DFT results

We ran HSE06@PBE on Zn2Hg2S3Se (Pmm2, #25) and found that its calculated electronic band gap is 1.18 eV.
We ran PET-MAD-S 1.6 (machine-learned potential) on TiTa (Cmmm, #65) (at the lattice parameters of TiMo) (remark: without LO-TO splitting) and found that its top zone-centre optical mode is 230 cm⁻¹.
Measurements on BiNbO4 (P-1) find an optical gap of 3.36 eV (at an unstated temperature, by diffuse reflectance, on a polycrystal). When bismuth niobate (I-4m2, #119) (under 20 GPa pressure) is calculated with GGA-PBE, the calculated smallest direct gap is 1.687 eV.
When NbW3Ge2Si6 (Cm, #8) is calculated with PET-MAD-S 1.6 (machine-learned potential) (remark: without LO-TO splitting), the top zone-centre optical mode is 406 cm⁻¹.
When SnGeSi10 (Cm, #8) ((100) plane strained biaxially by -1%) is calculated with GGA-PBE, the cell volume per atom is 21.4 Å3/atom.
We ran MACE-MPA-0 (machine-learned potential) on In2AlAs3 (I-4m2, #119) and found that its stiffness matrix element C44 is 35.94 GPa, its VRH Poisson's ratio is 0.320, its theoretical Vickers hardness (H_v, empirical model) is 3.619 GPa, its longitudinal wave velocity of the polycrystalline aggregate is 4.317 km s⁻¹, its polycrystalline shear wave velocity is 2.220 km s⁻¹ and its θ_D from the mean sound velocity is 245.5 K.
We ran GGA-PBEsol on In3AlP4 (I-43m, #217) and found that its average DOS within approximately ±0.2 eV of the Fermi level is 0.372 states/eV per atom.
We ran GW (G0W0 from LDA) on MoSeS (P-3m1) and found that its calculated smallest direct gap is 1.989 eV.
When Ge3SSeTe (P3m1, #156) is calculated with GGA-PBEsol, the min. optical phonon freq. at Γ (imag. as negative) is 53.05 cm⁻¹.
In the lab, K6Si2O7 (P21/c) shows a volume of 17.05 Å³/atom (diffraction). When K6Si2O7 (P21/c) is calculated with PET-OMAD-S (machine-learned potential), the cell volume per atom is 16.9 Å3/atom.
When Co3SeSn2S (R3m, #160) is calculated with SevenNet-l3i5 (machine-learned potential), the min. optical phonon freq. at Γ (imag. as negative) is 65.03 cm⁻¹.
When CaCu5 (P6/mmm) is calculated with LDA (remark: doubtful: it includes the strain energy of another functional's geometry), the ΔE_f is -0.08 eV atom⁻¹.
Measurements on unstrained MnPd (P4/mmm) find an ordered moment of 4.4 μB (for Mn, neutron diffraction). We ran GGA-PBE on MnPd (Pm-3m) (on the lattice of MnHg) and found that its average DOS within approximately ±0.4 eV of the Fermi level is 0.600 states/eV per atom and its largest local magnetic moment (spin contribution) is 4.149 μB.
When PbMg3S2Se2 (Cmmm, #65) is calculated with AM05, the polycrystalline shear wave velocity is 2.747 km s⁻¹ and the θ_D from the mean sound velocity is 325.5 K.
We ran GGA-PBEsol on GaAlAsSb (R3m) and found that its effective mass of electrons is 0.08 m_0.
When Pd2PtNi5 (Cmmm) is calculated with WC, the magnetic moment per atom is 0.55 Bohr magnetons per atom.
We ran GGA-PBEsol on TiHf3C3N (R3m, #160) ((0001) plane strained biaxially by -0.5%) and found that its length of lattice vector a is 3.180 Å, its unit cell dimension c is 31.25 Å, its calculated density is 11.53 g/cm³, its average nearest-neighbor distance is 2.228 Å, its shortest N–X distance (X in the first shell) is 2.231 Å and its maximum first-shell bond length around nitrogen is 2.253 Å.
When WTa2N3 (P-6m2) is calculated with PET-OMat-S (machine-learned potential), the compression modulus is 344 GPa.
We ran GFN1-xTB (tight binding) on WMo3Se8 (Pmm2) (-3.6% biaxial strain in the (010) plane) (remark: doubtful: it relaxed to a cell whose proportions differ from the given one's by over 8%) and found that its calculated smallest direct gap is 1.085 eV.
When VHI (P63/mmc, #194) is calculated with PET-OMat-S (machine-learned potential), the ΔE_f is 0.07 eV atom⁻¹.
When Ga2AlAs3 (Cm) (-1.5% uniaxial strain along [100], other dimensions held) is calculated with HSE06@PBE, the calculated electronic band gap is 1.21 eV.
In experiments on CaCrO4 (I41/amd), the formation enthalpy is -1379 kJ/mol (tetragonal). We ran GGA-PBEsol on CaCrO4 (I41/amd) and found that its ΔE_f is -2.45 eV atom⁻¹.
When TaNb3Co8 (P3m1, #156) (moments aligned ferromagnetically) is calculated with r²SCAN (remark: doubtful), the magnetic moment per atom is 0.85 Bohr magnetons per atom.
Experiment gives ScN (Fm-3m) a formation enthalpy of -284.5 kJ/mol (single crystal, 298 K). We ran PET-MAD-S 1.6 (machine-learned potential) on rock-salt scandium nitride and found that its ΔE_f is -2.23 eV atom⁻¹.
When Mg4VN4 (P-43m, #215) is calculated with PET-OMat-S (machine-learned potential), the ΔE_f is -0.39 eV atom⁻¹.
When MgZnO2 (P3m1, #156) ((11-20) plane strained biaxially by -0.75%) is calculated with rigid-ion Morse (force field), the cell volume per atom is 11.8 Å3/atom.
We ran HSE06@PBE on GeSiO4 (P21, #4) (under 6 GPa pressure) and found that its calculated smallest direct gap is 6.077 eV.
We ran GGA-PBEsol on CoNi2Cu2 (R-3m, #166) ((10-10) plane strained biaxially by -0.5%) and found that its cell volume per atom is 10.7 Å3/atom.
We ran LDA on HfSi3C4 (P3m1) (remark: doubtful) and found that its orientationally averaged effective hole mass (harmonic average) is 0.697 m_0.
When Cd5S4Se (Cm, #8) ((010) plane strained biaxially by +3%) is calculated with PET-OMAD-S (machine-learned potential), the strain-induced change in total energy is 12.25 meV/atom and the direction-averaged in-plane stress σ_ip (positive for tension) is 2.589 GPa.
We ran MACE-MPA-0 (machine-learned potential) on CoVO4 (Cmmm, #65) and found that its cell volume per atom is 10.3 Å3/atom.
When InGa2AlP4 (R3m, #160) is calculated with MACE-MPA-0 (machine-learned potential), the cell volume per atom is 22.3 Å3/atom.